Computed values

Crystal  Symmetry  System  Method  Calculated smallest direct gap [eV]  observed
triclinic C18H12P4  P-1  -  HSE06+D3  1.498  -
rhombohedral COS  R3m  P = 2 GPa  HSE06+D3  6.014  -
rhombohedral Sc3Y2Ga2N7  R3m  P = 12 GPa  TASK  1.789  -
monoclinic RbKAuP  P21/m  -  TPSSh  1.462  -
triclinic Hf2Pt2S6TeSe  P1  -  r2SCAN+D3(BJ)  0.861  -
hexagonal BaGe3O4  P-62c  (10-10) biaxial strain, ε∥ = +2.4%, ε⊥ = 0  DFT-HSE06  3.203  -
trigonal Cd3ZnSeTe3  P3m1  -  GW (G0W0@HSE06)  1.672  -
rhombohedral Li3MoO3H3  R3  -  DD-r2SCANH  5.323  -
monoclinic TiSi2O6  C2  -  DFT-HSE06  6.099  -
tetragonal In4GaSb4As  I-4m2  -  DFT-HSE06  0.295  -
rhombohedral Ag3AuSe2  R32  -  DFT-HSE06  1.220  Ag3AuSe2 (I4132): band gap = 0.9 eV (powder, diffuse reflectance)
hexagonal La2O2S  P-3m1  +4.5% biaxial strain in the (0001) plane, other dimensions held  B3PW91  4.818  -